Calculated properties

When Ta2V3CN4 in Cm, monoclinic is calculated with PBEsol, the atomic volume is 9.5 Å³/atom.
Experiment gives Ga2O3 (C2/m) a band gap of 4.6 eV (beta, monoclinic, powder, 300 K, diffuse reflectance). When beta-gallium oxide is calculated with HSE06@PBE, the computed band gap E_g is 4.01 eV.
When Ru3Co2NiAl6 in Cmmm, orthorhombic is calculated with PBEsol, the formation energy is -0.64 eV atom⁻¹.
When TiWN2 in P4/mmm, tetragonal is calculated with PBE, the density of states N(E) averaged over approximately E_F ± 0.2 eV is 0.558 states/eV per atom and the mean carrier speed at the Fermi energy is 6.310 10⁵ m/s.
When Ga3PBiSb in P3m1 is calculated with PBEsol, the atomic volume is 26.6 Å³/atom.
We ran PBEsol on a free-standing 2D crystal of WVSSe3 (same cell size and shape as WMoSSe3) (remark: doubtful) and found that its work function is 5.32 eV.
As measured, AlB2 (P6/mmm) has a formation enthalpy of -16 kcal/mol (298 K). When AlB2 (aluminum diboride) in P6/mmm, hexagonal is calculated with revPBE, the formation energy is -0.04 eV atom⁻¹.
When stannite Cu2CdSiTe4 (under an applied pressure of 2 GPa) is calculated with HSE06, the computed E_g^dir is 1.366 eV.
When TaMoS3Te in P3m1, trigonal is calculated with rev-vdW-DF2, the computed band gap E_g is 0.00 eV.
When Mn2CoPd in P4/mmm is calculated with PW91, the density of states N(E) averaged over approximately E_F ± 0.2 eV is 0.433 states/eV per atom, the mean carrier speed at the Fermi energy is 3.544 10⁵ m/s, the spin polarisation of the electronic states near the Fermi level is 65.43 % and the maximum local spin moment is 3.674 μ_B.
When AgIn2 (C16, I4/mcm) is measured, the band gap is 0 eV (a metal, no gap). When AgIn2 in I4/mmm, tetragonal is calculated with PBE, the computed band gap E_g is 0.00 eV.
In the lab, NbP (tetragonal, I41md) shows a density of 6.5 g/cm³ (298 K). When NbP (niobium phosphide) in P63/mmc, hexagonal (B4-type starting model) is calculated with PBEsol, the density ρ is 5.452 g cm⁻³, the mean nearest-neighbor separation is 2.429 Å, the length of lattice vector a is 4.207 Å, the unit-cell edge length c is 4.924 Å and the closest interatomic contact involving niobium is 2.429 Å.
We ran PBE on TaNb3As2P2 in Cm, monoclinic (under uniaxial strain of +1.6% in the [100] direction, other dimensions fixed) (remark: doubtful) and found that its density of states N(E) averaged over approximately E_F ± 0.2 eV is 0.167 states/eV per atom.
In experiments on PdMn (CuAuI type, P4/mmm), the ordered moment is 4.4 μB (for Mn, 298 K, neutron diffraction). We ran r2SCAN on B2 PdMn in Pm-3m (remark: not the ground state) and found that its density of states N(E) averaged over approximately E_F ± 0.2 eV is 0.455 states/eV per atom, its mean carrier speed at the Fermi energy is 7.246 10⁵ m/s, its spin polarisation of the electronic states near the Fermi level is -34.78 % and its maximum local spin moment is 4.022 μ_B.
When AgTaO3 (silver tantalate) in Cmcm, orthorhombic is calculated with PBE, the formation energy is -1.92 eV atom⁻¹.
When Ta3NiAl2B in Fd-3m is calculated with PBE, the total magnetic moment per atom is 0.00 μB/atom.
When Li3Hg2SbO6 in C2/m is calculated with r2SCAN (remark: doubtful: it includes the strain energy of another functional's geometry), the formation energy is -1.42 eV atom⁻¹.
When VAlO3 in R32, rhombohedral (uniaxial strain ∥ [11-20]: +2%) is calculated with PBEsol, the length of lattice vector a is 4.917 Å, the unit-cell edge length c is 13.12 Å, the density ρ is 4.506 g cm⁻³, the mean nearest-neighbor separation is 1.915 Å, the minimum first-shell distance around V is 1.953 Å and the d_max from V to its first coordination shell is 2.074 Å.
We ran LDA on PbSnSSe in Pmm2, orthorhombic (uniaxial strain ∥ [001]: -3%) and found that its total energy per atom referenced to zero strain is 3.619 meV per atom and its uniaxial stress (+ tensile, − compressive) is -1.554 GPa.
When MgScSe2I in I-4m2, tetragonal is calculated with PBE, the formation energy is -1.21 eV atom⁻¹.
When 2H-ScCuO2 in P63/mmc (+1.2% biaxial strain in the (10-10) plane) is calculated with PBEsol, the lowest q = 0 optical phonon frequency ν_opt (minus sign if imaginary) is 56.97 cm-1.
When Ta2W3CN4 in Amm2, orthorhombic is calculated with PBEsol, the length of lattice vector a is 2.852 Å, the unit-cell edge length b is 2.893 Å, the unit-cell edge length c is 25.05 Å, the density ρ is 15.77 g cm⁻³, the mean nearest-neighbor separation is 2.190 Å and the minimum first-shell distance around C is 2.194 Å.
We ran PBE on Be4CrAl in P-3m1, trigonal and found that its length of lattice vector a is 4.324 Å and its unit-cell edge length c is 7.036 Å.
When Li6PAs in P-6m2 is calculated with PET-MAD-S 1.6 (machine-learned potential), the atomic volume is 15.3 Å³/atom.
As measured, SrTiO3 (perovskite, Pm-3m) has a formation enthalpy of -1653 kJ/mol (galvanic cell measurements). When SrTiO3 (strontium titanate) in P4mm, tetragonal is calculated with PBE, the formation energy is -3.12 eV atom⁻¹.
We ran PBE on HfSn3S4O4 in Cmmm, orthorhombic and found that its density ρ is 5.787 g cm⁻³, its mean nearest-neighbor separation is 2.252 Å, its length of lattice vector a is 6.884 Å, its unit-cell edge length b is 8.723 Å, its unit-cell edge length c is 6.948 Å and its average first-shell bond length around the Sn site is 2.168 Å.
We ran GLLB-SC on SrPbAsI in R3m, rhombohedral and found that its electron effective mass m* is 0.37 m₀.
We ran PBEsol on a free-standing 2D crystal of MoZrTaTe6 and found that its total magnetic moment per atom is 0.00 μB/atom.
When antiperovskite Fe3RhN (+1% biaxial (001) strain at constant perpendicular cell length) is calculated with MACE-MPA-0 (machine-learned potential), the total energy per atom referenced to zero strain is 2.439 meV per atom and the average in-plane normal stress (+ tensile, − compressive) is 3.373 GPa.
We ran LDA on zinc-blende tin carbide and found that its electron effective mass m* is 0.09 m₀.
We ran rev-vdW-DF2 on LaSn3 in Pm-3m (on the lattice of LaPb3) (remark: doubtful) and found that its density of states N(E) averaged over approximately E_F ± 0.2 eV is 0.588 states/eV per atom and its mean carrier speed at the Fermi energy is 5.857 10⁵ m/s.
As measured, VB (Cmcm) has a volume of 9.43 Å³/atom (diffraction). When VB in Fm-3m is calculated with LDA, the atomic volume is 9.4 Å³/atom.